Computed values

* orthorhombic CuMnPt<sub>2</sub>O<sub>6</sub> [Cmmm], temperature: 300: Boltzmann equation in r2SCAN+U mean fractional linewidth ⟨Γ/ω⟩ at room temperature from the r2SCAN+U phonon Boltzmann equation 1.69 %, relative contribution of phonon coherences to the lattice thermal conductivity at room temperature (BTE, r2SCAN+U) 1.06 %
* hexagonal Zr<sub>3</sub>NiRuRhIn<sub>3</sub> [P-6]: r²SCAN net magnetic moment μ 0.00 μB per atom
* orthorhombic Mn<sub>5</sub>Co<sub>6</sub>Ge [Immm]: r²SCAN calculated density 8.46 g/cm3, energy above the lowest-energy combination of other phases 45 meV atom⁻¹, atomisation energy per atom 4.19 eV/atom, electronic DOS g(E<sub>F</sub>) 0.52 per eV per atom
* RuSi2 [P4/mmm]: r²SCAN calculated density 6.10 g/cm3, energy above the lowest-energy combination of other phases 157 meV atom⁻¹, atomisation energy per atom 5.62 eV/atom, electronic DOS g(E<sub>F</sub>) 0.25 per eV per atom
* cubic Ba<sub>2</sub>HfTaO<sub>6</sub> [Fm-3m]: r2SCAN+rVV10 plasma frequency ω<sub>p</sub> along a 3.62 eV, intraband plasma frequency for b-axis polarisation 3.62 eV, intraband plasma frequency for c-axis polarisation 3.62 eV, maximum plasma frequency over all directions 3.62 eV
* TiNb2C3 [Immm]: r²SCAN volume per atom 10.9 Å³/atom
* columbite-type nickel(II) niobate: r2SCAN+U G-modulus 76 GPa, elastic modulus 199 GPa
* Ba3BiC3H3TeIF6 [P3]: HSE computed smallest direct gap 1.46 eV
* trigonal MgRh<sub>3</sub>Zn<sub>2</sub> [P-3m1]: r²SCAN volume per atom 13.7 Å³/atom
* monoclinic Be<sub>2</sub>Nb<sub>2</sub>O<sub>7</sub> [C2]: HSE E<sub>f</sub> -2.63 eV/atom
* tetragonal NaCuF<sub>4</sub> [I4/mcm]: r²SCAN G-modulus 20.3 GPa, elastic modulus 52.6 GPa
* monoclinic GaRh<sub>3</sub>S<sub>6</sub> [P2<sub>1</sub>], wavelength: 248: HSE06 with independent particles, at long wavelengths n(0) (HSE06, IPA) 3.63, long-wavelength birefringence in the independent-particle approximation with HSE06 bands 0.071
* orthorhombic zinc germanium diarsenide [Pmc2<sub>1</sub>]: r2SCAN+rVV10 K<sub>0</sub> 72 GPa
* tetragonal Fe<sub>3</sub>Rh<sub>2</sub>Ir<sub>3</sub> [P4/mmm], j: 1.0, double counting: fixed, bands: r2scan, kelvin: 600: r2SCAN+DMFT at 600 K with J = 1 eV and a fixed double counting relative change in resistivity for a tenfold reduction in the assumed scattering rate 30 %, thermoelectric power factor S²σ of the paramagnetic phase at 600 K from DMFT 0.0 μW/(cm K²), electronic thermal conductivity κ<sub>e</sub> in the paramagnetic state at 600 K from DMFT 42.7 W/m·K
* NiPd3O4 [Pnnm], temperature: 300: HSE fractional four-phonon scattering rate Γ<sub>4</sub>/Γ<sub>tot</sub> of heat-carrying phonons at room temperature from the HSE06 Boltzmann transport equation (BTE) 11.4 %, Λ at κ<sub>cum</sub>/κ<sub>L</sub> = 0.5 (HSE06 phonon BTE, 300 K) 212.2 nm, κ<sub>L</sub> enhancement of the isotopically pure crystal over natural abundance at room temperature in HSE06 8.9 %
* monoclinic Hg<sub>3</sub>S<sub>2</sub>O<sub>7</sub> [C2]: the Bethe-Salpeter equation (on r2SCAN's bands) S<sub>1</sub> exciton binding energy (BSE) 0.663 eV, energy separation from S<sub>1</sub> to the first bright excitonic state 0.000 meV, energy of the first non-dark singlet exciton relative to the lowest singlet 0.000 meV, total oscillator strength f<sub>tot</sub> of the first bright exciton 7.06 per nm³, polarization-maximized oscillator strength of the lowest bright excitonic transition 21.2 per nm³, singlet–triplet energy gap ΔE<sub>ST</sub> 729.0 meV
* spinel ZnGa2O4 [Fd-3m], (110) surface: r²SCAN specific surface energy 1.74 J/m^2
* monazite-type anhydrous calcium sulfate: r2SCAN+rVV10 K<sub>0</sub> 58 GPa [measured: CaSO4 (Cmcm): bulk modulus 54.9 GPa (295 K, Voigt-Reuss-Hill average of measured elastic constants)]
* orthorhombic K<sub>2</sub>SrHgSb<sub>2</sub> [Pmc2<sub>1</sub>]: r2SCAN+rVV10 calculated density 5.12 g/cm3, energy above the lowest-energy combination of other phases -5 meV atom⁻¹, atomisation energy per atom 2.42 eV/atom
* CsSrAsO3 [P3]: r²SCAN calculated density 4.53 g/cm3, atomisation energy per atom 4.51 eV/atom
* SnS2 [Fd-3m]: Boltzmann equation in r2SCAN fraction of the phonon thermal conductivity carried by interband tunneling at room temperature (r2SCAN BTE) 5.00 %, max-to-min anisotropy ratio of the phonon thermal conductivity at room temperature from r²SCAN BTE calculations 1.00, minimum over directions of the lattice thermal conductivity κ<sub>l</sub> at room temperature from r2SCAN Boltzmann transport 6.50 W/m·K, mean relative phonon linewidth at room temperature (BTE, r2SCAN) 1.90 %, average κ<sub>L</sub> at room temperature (BTE, r2SCAN) 6.50 W/m·K [measured: SnS2 (P-3m1): thermal conductivity 3.45 W/(m K) (nanostructure, 16 nm, in the basal plane, 295 K, microfabricated thermoelectric measurement platform)]
* triclinic Cs<sub>5</sub>CuNi<sub>2</sub>Al<sub>2</sub>O<sub>10</sub> [P1]: r2SCAN+U (remark: the magnetic order is undecided) net magnetic moment μ 0.00 μB per atom
* cubic Y<sub>4</sub>AsTe<sub>3</sub> [Pm-3m]: r²SCAN photon-energy span of the optically clear window above the lowest-lying plasmon mode 0.00 eV, width of the hyperbolic energy window 0.00 eV, chroma C* 11, lightness L* 50, CIELAB red–green component -3, b* color value (+ yellow, − blue) -11
* BN [F-43m], temperature: 300, grain: 20: Boltzmann equation in the hybrid HSE06 direction-averaged lattice thermal conductivity κ<sub>lat</sub> at room temperature from the HSE06 phonon BTE 971.28 W/m·K, min. principal κ<sub>L</sub> (300 K, BTE, HSE06) 971.28 W/m·K, HSE06 Boltzmann-transport lattice thermal conductivity anisotropy (highest/lowest direction) at room temperature 1.00, mode-averaged relative phonon linewidth ⟨Γ/ω⟩ (HSE06 + BTE, 300 K) 0.04 %, off-diagonal share of the lattice thermal conductivity at room temperature in an HSE06 BTE calculation 0.17 %, HSE06 mean lattice thermal conductivity κ<sub>lat</sub> at room temperature including boundary scattering in 20 nm grains 69.2 W/m·K [measured: thermal conductivity 760 W/(m K) (300 K)]
* hexagonal Sb<sub>3</sub>O<sub>3</sub>(BO<sub>3</sub>) [P6<sub>3</sub>/m]: HSE total (electronic + ionic) dielectric constant 12.3
* tetragonal Li<sub>2</sub>LuYFe<sub>2</sub>H<sub>12</sub> [I-42d]: GGA-PBEsol G-modulus 57 GPa, elastic modulus 138 GPa
* hexagonal BaCaHg<sub>4</sub> (11-23) surface [P6/mmm]: r²SCAN WF 2.95 eV
* Zr2Ni2InBi [I-42d]: r2SCAN+rVV10 volume per atom 19.4 Å³/atom
* orthorhombic InSbOS<sub>2</sub> [Pnma]: r2SCAN+rVV10 computed band gap 1.18 eV
* orthorhombic Hg<sub>4</sub>Se<sub>3</sub>S [Pmn2<sub>1</sub>]: r2SCAN+rVV10 volume per atom 28.1 Å³/atom
* cubic Ti<sub>4</sub>ON<sub>3</sub> [Pm-3m]: r²SCAN r2SCAN electron-phonon resistivity at room temperature in the lowest-resistivity direction, including any SOC correction 27.25 μΩ-cm, phonon-limited resistivity–density product at room temperature 148.3 μΩ cm g/cm³
* α-trimagnesium diarsenide: r2SCAN+rVV10 calculated density 3.16 g/cm3, energy above the lowest-energy combination of other phases -205 meV atom⁻¹, atomisation energy per atom 3.09 eV/atom [measured: density 3.148 g/cm³ (Mn2O3 type)]